Simulation summary

| formula | space group | system | lab value | method | remark | mean electron effective mass [m_e] |
|---|---|---|---|---|---|---|
| GaYScN3 | P3m1, No. 156 | fixed ScInGaN3 cell | - | GGA-PBEsol | - | 0.33 |
| zincblende boron phosphide | - | shear strain of +1.12% between the [110] and [001] directions | unstrained BP (zincblende, F-43m): electron mass 0.67 m_e (300 K) | r2SCAN+D4 | doubtful | 0.30 |
| AlGaP2 | P-4m2, No. 115 | - | - | r²SCAN | doubtful | 0.42 |
| GaSc2N3 | I4/mmm, No. 139 | - | - | r²SCAN | - | 0.30 |
| GaAlScN3 | P3m1, No. 156 | - | - | GGA-PBEsol | - | 0.46 |
| cubic boron nitride | - | at 6 GPa | - | LDA | - | 0.38 |
| AlGa2InP4 | P-4m2, No. 115 | - | - | SCAN | doubtful | 0.20 |
| wurtzite zinc sulfide | - | -1% equibiaxial strain in (0001) | unstrained ZnS (P63mc): electron mass 0.28 m_e (experimental value quoted from Madelung's 1992 compilation) | GGA-PBE | - | 0.19 |
| K2PdBr4 | P4/mmm | +3% uniaxial strain along [001] | - | SCAN | - | 0.77 |
| Sn3SiC4 | P-43m, No. 215 | - | - | GGA-PBEsol | - | 0.72 |
| α-rhombohedral boron | - | -1% equibiaxial strain in (0001) | unstrained B (β-rhombohedral, R-3m): electron mass 4.5 m_e | r2SCAN+rVV10 | doubtful | 0.95 |
| elpasolite cesium silver antimony chloride | - | +2.4% equibiaxial strain in (111) | - | GLLB-SC | - | 0.36 |